Computed values

Within GGA-PBEsol, TaNbC2 (space group R-3m) (remark: doubtful: it includes the strain energy of another functional's geometry) is found to have an energy relative to the P3m1 ordering of -1.685 meV atom⁻¹.

Within GGA-PBE, LaAlO3 (LAO) (space group I4/mcm) (under 2 GPa pressure) (remark: doubtful: it includes the strain energy of another functional's geometry) is found to have a relative enthalpy ΔH vs. the Imma polymorph of 0.340 meV atom⁻¹.

Within GFN1-xTB (tight binding), a sheet of TiSSe (in-plane ε_xx = ε_yy = +3%) is found to have a calculated VBM–CBM gap of 0.24 eV.

Within PET-MAD-S 1.6 (machine-learned potential), NbSn2 (space group Fddd) (-2.4% uniaxial strain along [001]) is found to have a cell volume per atom of 22.2 A^3/atom. In experiments on unstrained NbSn2 (Fddd), the volume is 22.12 Å³/atom (diffraction).

TiSnS4 (space group P-3m1) (constrained to the HfSnS4 lattice) was studied in DFT-LDA, where its hole effective mass (harmonic mean over directions) equals 0.832 m_0.

IrCo2CuAl2 (space group P-4m2) was studied in PET-OMat-S (machine-learned potential), where its E_form equals 0.06 eV per atom.

Within revPBE, Y3TaO7 (space group Cmcm) ((001) biaxial strain, ε = +2%) is found to have a calculated VBM–CBM gap of 3.49 eV.

Ti4NbN5 (space group I4/m) ((001) biaxial strain, ε = +3%) was studied in r2SCAN meta-GGA, where its lattice strain perpendicular to the (001) planes equals -1.401 %.

Pd3Ni5Ge2Si2 (space group P3m1) was studied in r2SCAN meta-GGA, where its cell volume per atom equals 12.8 A^3/atom.

Within r2SCAN meta-GGA, LaYCo4Cd4As4 (space group Pm) (remark: doubtful: it includes the strain energy of another functional's geometry) is found to have an E_form of -0.22 eV per atom.

Within HSE06@PBE, wurtzite GaN (space group P63mc) (+1.6% biaxial strain in the (10-10) plane) is found to have a calculated VBM–CBM gap of 2.63 eV. Measurements on unstrained GaN (2H, P63mc) find a band gap of 3.39 eV (direct).

MgZnSSe (space group Pmm2) was studied in PW91+U, where its cell volume per atom equals 23.1 A^3/atom.

HgZnTe2 (space group R3m) was studied in GGA-PBEsol, where its G_H equals 17.72 GPa, its E_Hill equals 46.99 GPa, its elastic constant C11 equals 71.10 GPa, its elastic constant C12 equals 32.18 GPa, its elastic constant C13 equals 29.69 GPa and its elastic constant C33 equals 80.84 GPa.

Within revPBE, a sheet of ZrNI is found to have an ionization potential of 4.98 eV.

CsCuMoS4 (space group F-43m) was studied in GGA-PBEsol, where its lowest zone-centre optic mode frequency (negative when imaginary) equals -79.74 cm⁻¹.

rock salt silver chloride (under uniaxial strain of -1.5% in the [110] direction) was studied in GFN1-xTB (tight binding), where its conduction-band effective mass equals 0.74 m_0. Experimentally, unstrained AgCl (Fm-3m) has an electron mass of 0.302 m_e.

Within DFT-LDA, Ca2STe (space group P-6m2) (remark: without LO-TO splitting) is found to have an ω_max(Γ) of 261 cm⁻¹.

HgPtAs (space group P4/nmm) (under 1.5 GPa pressure) was studied in WC (remark: doubtful), where its density of states within about 0.2 eV of the Fermi energy equals 0.461 states/eV per atom.

Within PBEsol0, cubic potassium manganese fluoride (remark: not the ground state) is found to have a calculated VBM–CBM gap of 4.49 eV.

BaCa2MnAs3 (space group Pnma) was studied in GGA-PBE, where its cell volume per atom equals 27.9 A^3/atom.

Ge2Sb2Se5 (space group Cm) was studied in r2SCAN meta-GGA, where its cell volume per atom equals 26.7 A^3/atom.

CdScS2Cl (space group P2/m) was studied in DFT-LDA, where its cell volume per atom equals 21.2 A^3/atom.

Sn3SSeTe (space group I4mm) ((100) biaxial strain, ε = +1%) was studied in GGA-PBEsol, where its strain energy equals 1.046 meV atom⁻¹ and its average in-plane stress (tensile positive) equals 0.623 GPa.

Within GGA-PBE, CaAuAs (space group P63/mmc) is found to have a G_H of 29.75 GPa, an E_Hill of 77.08 GPa, an elastic constant C11 of 144.8 GPa, an elastic constant C12 of 82.62 GPa, an elastic constant C13 of 23.43 GPa and an elastic constant C33 of 75.24 GPa.

AgAl (space group P-6m2) was studied in MACE-MPA-0 (machine-learned potential) (remark: without LO-TO splitting), where its ω_max(Γ) equals 228 cm⁻¹.

Within GGA-PBE, AlBPSb (space group R3m) (remark: without LO-TO splitting) is found to have an ω_max(Γ) of 659 cm⁻¹.

Within MACE-MPA-0 (machine-learned potential), In2GaAlO6 (space group P-6m2) (+2% biaxial (11-20) strain at constant perpendicular cell length) is found to have a strain energy of 10.39 meV atom⁻¹ and an average in-plane stress (tensile positive) of 6.870 GPa.

RuO4 (space group C2/c) (-0.75% biaxial strain in the (100) plane) was studied in PET-MAD-S 1.6+D3(BJ) (machine-learned potential), where its cell volume per atom equals 15.1 A^3/atom.

Within GGA-PBE, Ta2NbSi6 (space group C222) (+4.5% shear strain between [100] and [001]) is found to have an avg. NN distance r_NN of 2.574 angstrom, a minimum first-shell distance around Nb of 2.589 angstrom and a longest center-to-vertex distance in the Nb coordination polyhedron of 2.848 angstrom.

Within r2SCAN meta-GGA, PbTi2SnO6 (space group P4mm) (+1.5% biaxial strain in the (110) plane) is found to have an a-axis lattice constant of 5.425 angstrom, a c-axis length of 4.605 angstrom, a ρ of 6.345 g/cm^3, an avg. NN distance r_NN of 1.969 angstrom, a minimum first-shell distance around Ti of 1.729 angstrom and a longest center-to-vertex distance in the Ti coordination polyhedron of 1.729 angstrom.

Within PET-OMAD-S+D3(BJ) (machine-learned potential), MoSeTe (space group P-3m1) ((0001) biaxial strain, ε = +2%) is found to have a cell volume per atom of 21.3 A^3/atom.

antiperovskite Sc3InB (space group Pm-3m) (at 12 GPa) was studied in LAK, where its calculated VBM–CBM gap equals 0.00 eV.